hexagonal MnTe (P63/mmc), (0001) in-plane biaxial strain of +2% by AM05 => average band velocity magnitude at E_F 3.171 10⁵ m/s, maximum local spin moment 3.778 μ_B, strain energy per atom 3.381 meV per atom, average in-plane stress (tensile positive) 1.375 GPa [lab value: MnTe (P63/mmc): ordered moment = 4.62 μB (for Mn, at 2 K, by neutron diffraction, on a single crystal)]
VHfSe4, two-dimensional structure by LDA => E_vac − E_F 5.50 eV
rhombohedral NbBiLi2O6 (R-3) by CHGNet 0.3.0 (machine-learned potential) => C11 96.98 GPa, C12 -14.94 GPa, C13 110.2 GPa, C33 123.1 GPa, C44 55.30 GPa
PtSSe, sheet by GGA-PBE (remark: doubtful) => ionization potential (IP) 6.32 eV
tetragonal Ni6FeMn (P4/mmm), (110) in-plane biaxial strain of -2.25% by BLYP => density of states within about 0.4 eV of the Fermi energy 0.848 states/eV per atom, degree of spin polarisation around E_F -18.78 %, maximum local spin moment 2.984 μ_B
MgIn2S2Se2 (C2) by GGA-PBEsol => average distance from the In site to its 4 nearest neighbors 2.536 angstrom
NiFe (I41/amd) by GGA-PBEsol => net magnetization 1.62 Bohr magnetons per atom [lab value: Fe0.5Ni0.5 (alloy, Fm-3m): saturation moment per atom = 1.65 μB (magnetisation)]
tetragonal ZnLi3 (I4/mmm) by rSCAN (remark: doubtful: it includes the strain energy of another functional's geometry) => ΔH_f -0.08 eV/atom
Zn4SbB3O10 (Cm), +3% uniaxial strain along [100], other dimensions held by GGA-PBE => calculated smallest valence-to-conduction band gap at the same k-point 2.949 eV
trigonal ordered PbSi0.5Ge1.5 (P3m1), (0001) in-plane biaxial strain of +2% by GGA-PBE => density of states within about 0.2 eV of the Fermi energy 0.179 states/eV per atom, average in-plane stress (tensile positive) 1.470 GPa
cubic BiNaLi2 (Fm-3m) by LDA => V/N 19.6 A^3/atom
tetragonal SrFCl (P4/nmm), lattice fixed to that of BaFCl by GGA-PBE (remark: without LO-TO splitting) => top zone-centre optical mode 257 cm-1
tetragonal HfO2 (P42/nmc), at p = 8 GPa by GGA-PBE (remark: doubtful) => static ε_r 50.1 [lab value: HfO2 (phase not stated): static permittivity = 25 (gate dielectric)]
trigonal ordered Cd0.5Hg0.5S0.5Se0.5 (P3m1), (0001) in-plane biaxial strain of +1% by LDA => V/N 26.2 A^3/atom
hexagonal TaVC2 (P-6), (11-20) in-plane biaxial strain of +2.4% by GGA-PBE => strain energy per atom 12.23 meV per atom, average in-plane stress (tensile positive) 6.460 GPa
WSeTe, sheet by GGA-PBE => calculated band gap E_g 1.34 eV
rhombohedral Lu2LaSbO6 (R32) by AM05 => electron effective mass 0.58 mₑ
orthorhombic NiGe (Pnma) by GGA-PBEsol => maximum first-shell Ge–neighbour separation r_max 2.488 angstrom
Sr6CN2Te (P4/mmm), at 6 GPa by GGA-PBEsol => V/N 22.9 A^3/atom
tetragonal ordered Zn0.5Hg0.5Te (P4/mmm) by r²SCAN => density of states within about 0.2 eV of the Fermi energy 0.402 states/eV per atom, average band velocity magnitude at E_F 7.854 10⁵ m/s
ZnTe, (001) in-plane biaxial strain of +3.6% by PET-OMAD-S (machine-learned potential) => strain energy per atom 13.21 meV per atom, average in-plane stress (tensile positive) 2.005 GPa
monoclinic ordered In0.75Ga0.25P (Cm) by GGA-PBEsol => calculated band gap E_g 0.65 eV [lab value: In0.75Ga0.25P (P63mc): band gap = 1.6 eV (nanostructure, 10 K, photoluminescence assigned to band-to-band emission)]
monoclinic In2GaBN4 (Cm), at p = 4 GPa by GFN1-xTB (tight binding) => V/N 12.6 A^3/atom
sulvanite-type NbCu3S4 by PET-MAD-S 1.6 (machine-learned potential) => B_0 40 GPa